DFT results

When Bi2VTe5 (space group No. 2) is calculated with r2SCAN+rVV10 (remark: the magnetic order is undecided), the net magnetic moment μ is 0.20 μB per atom.
We ran DFT (r2SCAN) on NiCuSi2 (space group No. 63) and found that its ΔHf is -0.22 eV atom⁻¹.
When orthorhombic CuGeO3 (space group Pmma) (double counting: following, bands: pbesol, kelvin: 600) is calculated with PBEsol+DMFT at 600 K, paramagnetic, the largest screened local moment along one axis from paramagnetic DMFT is 0.87 μ_B and the largest instantaneous local magnetic moment along one axis from DMFT is 0.94 μ_B.
We ran r2SCAN+rVV10 on hafnium oxynitrate (space group No. 82) and found that its calculated band-gap energy is 4.19 eV.
When OsBeSi (space group Pnma) is calculated with DFT (r2SCAN), the density ρ is 11.08 g/cm³, the formation energy ΔEcp relative to the most competing phases is 49 meV per atom and the cohesive energy per atom is 5.97 eV atom⁻¹.
We ran DFT (r2SCAN) on Sn2GeSi (space group No. 11) and found that its ΔHf is 0.04 eV atom⁻¹.
We ran r2SCAN with spin-orbit coupling, self-consistent on Th3Fe14Be (space group No. 189) and found that its MAE per unit volume K in r2SCAN with self-consistent spin-orbit coupling is 2.82 MJ/m³ and its self-consistent r2SCAN magnetic anisotropy energy per magnetic atom is 0.342 meV.
When La3Cu2O7 (space group Cmcm) is calculated with r2SCAN+U, the calculated smallest direct band-gap energy Eg,dir is 1.04 eV.
When TiMo6Se8 (space group R-3) is calculated with DFT (r2SCAN), the bulk modulus B is 70 GPa.
We ran r2SCAN+rVV10 on Au2Sc2SnS4 (space group Cm) and found that its density ρ is 6.55 g/cm³, its formation energy ΔEcp relative to the most competing phases is 58 meV per atom, its cohesive energy per atom is 4.82 eV atom⁻¹ and its electronic density of states at the Fermi level N(EF) is 0.07 per eV per atom.
When CoThCl6 (space group P42/mcm) is calculated with r2SCAN+U+rVV10, the calculated smallest direct band-gap energy Eg,dir is 3.23 eV.
We ran DFT (r2SCAN) on V3In2Sn5 (space group No. 26) (NSP calculation) and found that its calculated band-gap energy is 0.00 eV.
When MgZn2Be2Te5 (space group No. 122) is calculated with r2SCAN+rVV10, the density ρ is 5.06 g/cm³, the formation energy ΔEcp relative to the most competing phases is 28 meV per atom and the cohesive energy per atom is 3.12 eV atom⁻¹.
When Zr2WO7 (space group No. 1) is calculated with r2SCAN+rVV10, the net magnetic moment μ is 0.00 μB per atom.
When WN2 (space group P63/mmc) is calculated with DFT (r2SCAN), the mean atomic volume is 12.0 Å³ per atom. Experiment gives WN2 (R-3m) a volume of 13.18 Å³/atom (diffraction).
We ran r2SCAN+rVV10 on the (001) surface of AgHg2InTe4 (space group No. 121) and found that its VBM depth below vacuum is 5.27 eV.
When MgGe2Se5 (space group No. 20) is calculated with r2SCAN+rVV10, the calculated band-gap energy is 0.00 eV.
When Ni5Ga2P (space group No. 55) is calculated with DFT (r2SCAN), the ΔHf is -0.38 eV atom⁻¹.
We ran r2SCAN+rVV10 on V4PoTe3 (space group No. 25) and found that its calculated band-gap energy is 0.61 eV.
We ran r2SCAN+U+rVV10 on Bi2VO4 (space group No. 2) and found that its net magnetic moment μ is 0.00 μB per atom.
We ran DFT (r2SCAN) on BaLa3O3 (space group No. 160) and found that its density ρ is 6.51 g/cm³, its formation energy ΔEcp relative to the most competing phases is 156 meV per atom, its cohesive energy per atom is 5.67 eV atom⁻¹ and its electronic density of states at the Fermi level N(EF) is 0.48 per eV per atom.
We ran r2SCAN+rVV10 on YPSe3 (space group No. 4) and found that its ΔHf is -1.09 eV atom⁻¹.
When manganese pyroantimonate (space group No. 227) is calculated with r2SCAN+U, the stabilization energy of the most stable spin configuration found, collinear or not, relative to the trial's own configuration is 0.0 meV per magnetic atom, the energy gain of noncollinear order at fixed geometry is 0.0 meV per magnetic atom, the energy gain of noncollinear order over the lowest collinear state is 0.0 meV per magnetic atom, the noncoplanar energy gain ΔE vs. the lowest collinear or coplanar spin arrangement is 0.0 meV per magnetic atom, the ΔE = E(FM) − E(lowest order, noncollinear included) is 5 meV per magnetic atom and the magnetisation with non-collinear order allowed is 0.00 T.
When Ag3AlGe2 (space group P-4m2) is calculated with DFT (r2SCAN), the density ρ is 7.09 g/cm³, the formation energy ΔEcp relative to the most competing phases is 204 meV per atom, the cohesive energy per atom is 3.17 eV atom⁻¹ and the electronic density of states at the Fermi level N(EF) is 0.29 per eV per atom.